Calculated properties

HSE06+D3(BJ) run on ordered ReS1.5Te0.5 [Pm] (remark: doubtful) finished: calculated smallest direct gap = 1.064 eV
DFT-HSE06 run on As4BGaIn2 [P3m1] (remark: without LO-TO splitting) finished: top optical phonon = 621 cm⁻¹
N12 run on Al5In [P4/mmm] finished: resistivity times mean free path, ρλ (along c) = 6.102 10⁻¹⁶ Ω m²
DFT-HSE06 run on AlMnMo [I4mm] finished: energy of formation = 0.36 eV per atom
r2SCAN+rVV10 run on Y2ZrN2 [R-3m] finished: calculated band gap = 0.00 eV
B1WC run on AlGa3PSb3 [Cm], biaxially strained by -1% in the (010) plane finished: calculated smallest direct gap = 0.830 eV
DFT-PBEsol run on ordered Mg0.25Zn0.75S [P-4m2] finished: volume = 20.0 Å³ per atom
HSE06+D3 run on GeH [R-3m], fixed SiH cell finished: calculated band gap = 2.40 eV
rigid-ion Morse (force field) run on Ba6MgO8Zn [R32] finished: shear modulus (Hill average) = 30.13 GPa, Young's modulus (Hill average) = 77.28 GPa, highest zone-centre vibration of the computed cell = 658.6 cm⁻¹, energy of mixing from Ba3ZnO4 and Ba3MgO4 in the R-3c structure = 0.017 meV/atom, Poisson's ratio (Hill average) = 0.283, longitudinal speed of sound in a polycrystal = 4.172 km/s
DFT-PBEsol run on CuGa2Zr [P4/nmm] finished: bulk modulus = 113 GPa
DFT-r2SCAN run on AgZnInSe3 [Cm] finished: volume = 26.2 Å³ per atom
SCAN+rVV10 run on HgMgN2Sr [I4mm] (remark: doubtful: the gap is so narrow that the bands may be inverted) finished: mean electron mass = 0.57 electron masses
DFT-HSE06 run on In4TeS3 [Pm] finished: calculated band gap = 1.07 eV
TM run on B4YZr [P6/mmm], superlattice period 1 + 1 finished: density of states within about 0.4 eV of the Fermi level = 0.235 states/eV per atom
DFT-HSE06 run on ZnSbO2I [P21/m] (remark: doubtful: it relaxed to a cell whose proportions differ from the given one's by over 8%) finished: energy of formation = -1.16 eV per atom
BLYP run on AlBGa2N3P [Pm] finished: volume = 12.1 Å³ per atom
r2SCAN+rVV10 run on CuInGe2O6 [R3] finished: density of states within about 0.4 eV of the Fermi level = 0.645 states/eV per atom
DFT-HSE06 run on Bi2BrClMg2S4 [Cm] finished: volume = 23.6 Å³ per atom
BLYP run on Mg2S3TeZn2 [R3m] finished: volume = 25.1 Å³ per atom
r2SCAN+rVV10 run on Pb5S4Se2Sn [P-3m1], biaxially strained by -1.2% in the (11-20) plane finished: energy relative to the unstrained cell = 2.683 meV/atom, mean in-plane stress, positive in tension = -1.358 GPa
PET-OMat-S (machine-learned potential) run on ordered Ba0.5Ca1.5Zn [P4mm] finished: lowest optical phonon at the zone centre (negative if imaginary) = 41.85 cm⁻¹
DFT-PBEsol run on AlInO3 [Pmn21] (remark: doubtful) finished: hole mass (harmonic mean over directions) = 2.898 m_e
DFT-HSE06 run on ilmenite NiO3Ti (remark: not the ground state) finished: calculated band gap = 4.08 eV
DFT-r2SCAN run on NiPt [R-3m], biaxially strained by +2.25% in the (10-10) plane finished: net moment = 0.58 μB per atom [measured: unstrained Ni0.5Pt0.5 (alloy, Fm-3m): saturation moment per atom 0.22 μB (average moment per atom)]